DFT results

formula  symmetry  system  method  remark  result  measured
fcc copper  -  -1.5% uniaxial strain along [001]  PET-OMat-S (machine-learned potential)  -  E_strain 0.544 meV per atom; tension-positive uniaxial stress -0.967 GPa  -
tungsten niobium silicide W₃NbSi₈  Cmmm, orthorhombic  -  r2SCAN  -  ΔHf -0.34 eV/atom  -
SrCaHf2O6  P4/mmm  on the lattice of SrPbHf2O6  r2SCAN  doubtful  orientationally averaged effective hole mass (harmonic average) 1.274 m0  -
AlBrF₂  C2/m, monoclinic  -  MS-PBEl  -  computed E_gap 5.21 eV  -
TaCo2Al  Fm-3m  +1% biaxial strain in the (001) plane, other dimensions held  PBEsol  -  mean density of states in a window of roughly ±0.2 eV centred on EF 0.395 states/eV per atom; ⟨vF⟩ 2.999 10⁵ m/s; largest atomic spin magnetic moment 0.987 μ_B; E_strain 3.550 meV per atom; mean biaxial stress (tension positive) 4.710 GPa  unstrained TaCo2Al (Fm-3m): ordered moment 0.75 μB (for Co)
Mo2NbW5  Cmmm  -  PBEsol  -  frequency of the lowest Γ-point optical mode (negative values denote imaginary frequencies) 122.4 cm-1  -
AsS  C2/c  at 3 GPa  HSE06+D3  -  computed E_gap 2.02 eV  AsS (P21/c) at ambient pressure: band gap 2.4 eV (single crystal, photoconductivity threshold)
Ba3ZnP2O  P4/mmm  -  PBEsol  -  me* 0.43 m0  -
zirconium tantalum molybdenum carbide ZrTa₂Mo₂C₅  C2/m, monoclinic  +1% biaxial strain in the (100) plane  r2SCAN  -  computed E_gap 0.00 eV  -
Mg2SnS2Te  P3m1  -  PET-MAD-S 1.6 (machine-learned potential)  -  ΔHf -1.03 eV/atom  -
intermetallic IrNi₄CuAl₄  Cm, monoclinic  +1.5% biaxial strain in the (100) plane  PET-OMat-S (machine-learned potential)  -  E_strain 4.268 meV per atom; mean biaxial stress (tension positive) 3.557 GPa  -
intermetallic NbAu₂  P6/mmm, hexagonal  -  optB86b-vdW  -  mean density of states in a window of roughly ±0.2 eV centred on EF 0.337 states/eV per atom; ⟨vF⟩ 5.768 10⁵ m/s  -
gold mercury indium sulfide AuHg₂InS₄  Cm, monoclinic  -  PET-MAD-S 1.6 (machine-learned potential)  -  V/N 25.1 A^3/atom  -
manganese aluminum oxide MnAlO₃  R3̄, rhombohedral  -  r2SCAN  not the ground state  mean density of states in a window of roughly ±0.2 eV centred on EF 0.556 states/eV per atom; spin polarization near EF 100 %; largest atomic spin magnetic moment 3.803 μ_B  -
intermetallic Co₃AgCu₄  Pmm2, orthorhombic  on the lattice of Pt3AgCu4  r2SCAN  -  mean density of states in a window of roughly ±0.2 eV centred on EF 0.591 states/eV per atom; spin polarization near EF -50.77 %; largest atomic spin magnetic moment 2.041 μ_B  -
Sr2CdGeN  P21/m  -2% biaxial strain in the (001) plane  vdW-DF2  -  mean density of states in a window of roughly ±0.2 eV centred on EF 0.438 states/eV per atom  -
tin niobium selenide SnNbSe₄  C2/m, monoclinic  -  r2SCAN+rVV10  -  Nb-site bond length averaged over the 6 nearest neighbours 2.613 Å  -
intermetallic Zr₂Ta₅  I4/mmm, tetragonal  -  EAM (force field)  -  frequency of the lowest Γ-point optical mode (negative values denote imaginary frequencies) 59.82 cm-1  -
T-phase BFO  -  +1.5% uniaxial strain along [100]  rev-vdW-DF2  -  magnetic moment 0.00 Bohr magnetons per atom  BiFeO3 (perovskite): saturation moment per atom 0.01 μB (in a saturating field, 5 K, weak ferromagnetism of canted antiferromagnet, epitaxial film, SQUID magnetometry)
α-uranium(VI) oxide  P3̄m1, trigonal  -  SevenNet-0 (machine-learned potential)  -  ΔHf -3.02 eV/atom  UO3 (γ): formation enthalpy -1223.8 kJ/mol (298.15 K)
CO2  Pbcn  -  PET-MAD-S 1.6+D3(BJ) (machine-learned potential)  -  V/N 14.5 A^3/atom  CO2 (Pa-3): volume 14.82 Å³/atom (150 K, diffraction)
intermetallic BaCaBi  P4/nmm, tetragonal  -  HSE06  -  ΔHf -0.83 eV/atom  -
tungsten arsenide WAs  Pnma, orthorhombic  +2% biaxial strain in the (001) plane  r2SCAN  -  longest W bond length in the first coordination shell 2.781 Å; perpendicular strain ε⊥ along the (001) normal -1.637 %  -
intermetallic Cr₂Ru₃Al  P4/mmm, tetragonal  -  PBEsol  -  ΔHf -0.13 eV/atom  -
FrKScAgCl6  F-43m  -  r2SCAN  -  median energy of optical excitations 9.412 eV  -
intermetallic Fe₇Ni  I4/mmm, tetragonal  -  LDA  -  computed E_gap 0.00 eV  -
Pb₃SSeSnTe₂  Cm, monoclinic  -  HSE06  -  E − E(Pm order, 40% unlike pairs) -1.756 meV per atom  -
Al₃As₄In₃N₂  P3m1, trigonal  -  MACE-MPA-0 (machine-learned potential)  without LO-TO splitting  highest optical phonon frequency at Γ 675 cm-1  -
barium lanthanum tantalum oxide Ba₂LaTaO₆  C2/m, monoclinic  -0.5% uniaxial strain along [100]  r2SCAN  -  longest La bond length in the first coordination shell 2.385 Å; avg. transverse strain εT 0.146 %  -
intermetallic RuNi₅  Amm2, orthorhombic  +1.2% biaxial strain in the (010) plane  r2SCAN  doubtful  V/N 11.3 A^3/atom  -
intermetallic IrCo₆Pt  P6̄m2, hexagonal  -  PBEsol  -  bulk elastic modulus 242 GPa  -
Ge₂O₃  R3̄, rhombohedral  -  rev-vdW-DF2  -  V/N 13.7 A^3/atom  -